G0W0 from r²SCAN predicts that beta-Si3N4 has a theoretical G0W0+SOC direct band gap of 6.98 eV and a theoretical direct QP gap minus fundamental QP gap (G_0W_0, SOC included) of 0.23 eV.
r²SCAN+U predicts that LiFeCrO4 (Pnma) has a formation energy per atom of -1.92 eV/atom.
r²SCAN gives Cd3Al2Si3O12 garnet a density of 5.36 g/cc, a ΔE vs. competing phases of -20 meV per atom and a cohesion energy of 5.55 eV/atom.
HSE gives Ge4As2Te7 (R-3m) a theoretical min. direct gap of 0.43 eV and a theoretical Eg^SOC of 0.18 eV.
r²SCAN+rVV10 predicts that CsW2O6F (C2) has a net spin moment of 0.00 μB/atom.
HSE gives Pb4HfTi3O12 (I4mm) a theoretical electronic band gap of 3.33 eV.
r²SCAN+U gives Zn2Fe3RhO8 (P4332) a shear modulus G of 66 GPa and an E of 177 GPa.
r²SCAN gives the (010) surface of TaMo2Te5I (Pmmn) a γ_surf of 0.05 J m⁻².
r²SCAN gives the (10-14) surface of Hf3B4N (P63/mmc) a work function φ of 3.89 eV.
r²SCAN+U predicts that NaMg5Cr4Si5O20(AsO4) (I-4c2) has a largest atomic magnetic moment of 2.43 μB, a spontaneous magnetization of 0.00 T and an E(lowest non-FM order) − E(FM) of -1 meV per magnetic atom.
r²SCAN+rVV10 predicts that HgInAs2 (P-4m2) has a formation energy per atom of 0.00 eV/atom.
r²SCAN predicts that Ti6Ni17Si7 (I4mm) has a shear modulus G of 105 GPa and an E of 271 GPa.
r²SCAN gives the (010) surface of Na2Li2Sr2CaSi2N6 (Cm) an ionization potential of 2.25 eV.
r²SCAN+rVV10 gives a (302)-oriented surface of ordered InSb0.5As0.5 (P41212) a γ_surf of 0.49 J m⁻².
HSE predicts that hexagonal Bi2Ge2Te5 has a theoretical min. direct gap of 1.03 eV.
r²SCAN predicts that a neutral Hg vacancy in Nd2AgHg3 (Fmmm) (remark: 4f moments left out) has a change in net magnetic moment per vacancy of -0.27 μB.
r²SCAN gives RuTeS (Pbca) a density of 7.65 g/cc, a ΔE vs. competing phases of 64 meV per atom and a cohesion energy of 4.33 eV/atom.
r²SCAN gives Cu56Au12Si9 (R-3) a formation energy per atom of -0.01 eV/atom.
r²SCAN gives a (012)-oriented surface of Zr3Ni (Pnma) (no spin) a work function φ of 3.41 eV.
r²SCAN gives Zr3Ta2Ga3C (Cmcm) a density of 9.36 g/cc, a ΔE vs. competing phases of 142 meV per atom, a cohesion energy of 6.03 eV/atom and a total density of states (TDOS) at EF of 0.43 per eV per atom.
HSE predicts that Rb2PdS (Cmcm) has a theoretical min. direct gap of 1.20 eV.
HSEsol gives RbKNaTlF6 (P-1) an atomic volume of 17.5 Å³ per atom.
r²SCAN gives BaHfSeS2 (Pnma) a density of 5.96 g/cc, a ΔE vs. competing phases of 24 meV per atom and a cohesion energy of 5.44 eV/atom.
GGA-PBEsol predicts that KZnF3 (P63/mmc) has an atomic volume of 13.8 Å³ per atom. Measurements on KZnF3 (Pm-3m) find a volume of 13.29 Å³/atom (diffraction).
r²SCAN predicts that CaNiSn (Pnma) has a shear modulus G of 30 GPa and an E of 80 GPa.
r²SCAN+rVV10 predicts that KGe3P3 (Pbam) has a shear modulus G of 21 GPa and an E of 51 GPa.
r²SCAN predicts that Hf15Ti47CuSi (Pm) has a largest atomic magnetic moment of 0.28 μB, a spontaneous magnetization of 0.00 T and a Fermi-level spin polarization magnitude of 1 %.
r²SCAN gives a (20-1)-oriented surface of Tm2RhGe2 (C2/m) a γ_surf of 1.11 J m⁻².
r²SCAN predicts that the (100) surface of rock-salt AgCl (Fm-3m) has a γ_surf of 0.21 J m⁻².
r²SCAN gives AlVMoO7 (P-1) a net spin moment of 0.00 μB/atom.
HSE06+D3 predicts that ilmenite-type ZnSiO3 (R-3) has a net spin moment of 0.00 μB/atom.
r²SCAN gives Sr9Lu3ScGa2O18 (P-3) a net spin moment of 0.00 μB/atom.